## Hf3Ti2N5 [I4/mmm]
MS-PBEl results
density of states within about 0.4 eV of the Fermi level: 0.384 states/eV per atom

## Ti4TaN4(100) surface [I4/m], film thickness 6.6 Å
HISS results
density of states within about 0.2 eV of the Fermi level: 0.330 states/eV per atom

## YAgPb2S4 [P2/m]
MACE-MPA-0 (machine-learned potential) results
energy of formation: -0.88 eV/atom

## ScGeNbO6 [P42nm], Fe substituting for Ge, 12.5% Fe
PBEsol results
net spin moment of the cell: 4 μB
largest spin moment on one atom: 2.976 μB

## PtAgF6 [R-3], neutral H in an interstitial position (H(i)), supercell size: 32 atoms
r2SCAN+SOC results
density of states within about 0.4 eV of the Fermi level: 0.582 states/eV per atom

## In3GaSe3S [Pmc21], freestanding sheet, 1L
HSE06+BSE results
binding energy of the lowest direct exciton: 0.542 eV
energy of the lowest bright exciton: 2.120 eV

## YNi2Ga(10-10) surface [R-3m], film thickness 11.8 Å
MACE-MPA-0 (machine-learned potential) results
surface energy: 1.43 J/m2

## Ag2TeS [Cmc21]
PET-MAD-S 1.6 (machine-learned potential) results
lowest optical phonon at the zone centre (negative if imaginary): 24.80 cm⁻¹

## RbK2LaI6 [R3], neutral La-on-K antisite (La(K)) (site 2 of 2), supercell size: 30 atoms
PBEsol results
calculated gap between filled and empty levels: 0.195 eV

## MnGaSn, (001) film, about 12 Å thick, with Zn for the outermost Sn
HISS results
density of states within about 0.2 eV of the Fermi level: 0.352 states/eV per atom
largest spin moment on one atom: 3.795 μB

## InRhF6 [R-3], Co-on-Rh substitution (Co(Rh)), on 1 of 4 sublattice sites
B1WC results
calculated gap between filled and empty levels: 0.967 eV
net spin moment of the cell: 4 μB
largest spin moment on one atom: 3.255 μB

## In4AlP2Sb3 [C2], (100) surface, 14.6 Å film
HSE06 results
calculated band gap: 1.34 eV

## La6Al2O [Fm-3m], neutral O vacancy, 36-atom cell, from the pure elements
HSE06 results
remark: doubtful: it includes the strain energy of another functional's geometry
defect formation energy: 5.26 eV

## fischesserite (Ag3AuSe2)
r2SCAN results
energy of formation: -0.15 eV/atom
measured: formation enthalpy -77.17 kJ/mol (powder, 298.15 K, EMF of solid-state galvanic cells)

## CoTeBr [Cm], neutral missing Te atom (V(Te)), supercell size: 36 atoms
HSE06 results
remark: doubtful: the run may have ended in a false, metastable or unconverged electronic or spin state
calculated widest gap near the Fermi level: 1.107 eV
calculated gap between filled and empty levels: 1.107 eV
largest spin moment on one atom: 1.835 μB

## Co5Ni2, (001) film, about 11 Å thick ({210} on the underlying cubic axes), with Ru for the outermost Co
HISS results
remark: doubtful: the run may have ended in a false, metastable or unconverged electronic or spin state
density of states within about 0.2 eV of the Fermi level: 0.112 states/eV per atom
spin polarisation near the Fermi level: 92.69 %
largest spin moment on one atom: 2.300 μB

## Sc4Te3Se3 [C2]
SevenNet-l3i5+D3(BJ) (machine-learned potential) results
transverse speed of sound in a polycrystal: 2.022 km/s
elastic Debye temperature: 227.5 K

## ScZrRuCo [P4mm], (110) surface, 4.5 Å film
HSE06 results
net moment: 0.51 μB/atom

## Ir4Ni4Pd [I4/mmm]
HSE06 results
density of states within about 0.4 eV of the Fermi level: 0.527 states/eV per atom
spin polarisation near the Fermi level: -0.71 %
largest spin moment on one atom: 1.096 μB
energy of mixing from Ir4Ni5 and Ir4Pd5 in the I4/mmm structure: -148.6 meV/atom

## Ga2SSeTe [Cm]
LDA results
calculated widest gap near the Fermi level: 0.426 eV
calculated gap between filled and empty levels: 0.426 eV

## WGe2 [I4/mmm], Ag substituting for Ge, 1 in 18
HSE06 results
density of states within about 0.4 eV of the Fermi level: 0.269 states/eV per atom

## Co2CuAl3(101) surface [P4/mmm], film thickness 13.4 Å
HSE12s results
remark: doubtful: it includes the strain energy of another functional's geometry
surface energy: 2.36 J/m2

## Ga7P6As [R3], neutral missing Ga atom (V(Ga)) (site 1 of 3), supercell size: 28 atoms
HSE06 results
calculated widest gap near the Fermi level: 1.423 eV
calculated gap between filled and empty levels: 0.313 eV
net spin moment of the cell: 3 μB
largest spin moment on one atom: 0.368 μB

## HfZr2MoC4(010) surface [C2/m], film thickness 4.8 Å
HSE06 results
remark: doubtful: it includes the strain energy of another functional's geometry
surface energy: 3.32 J/m2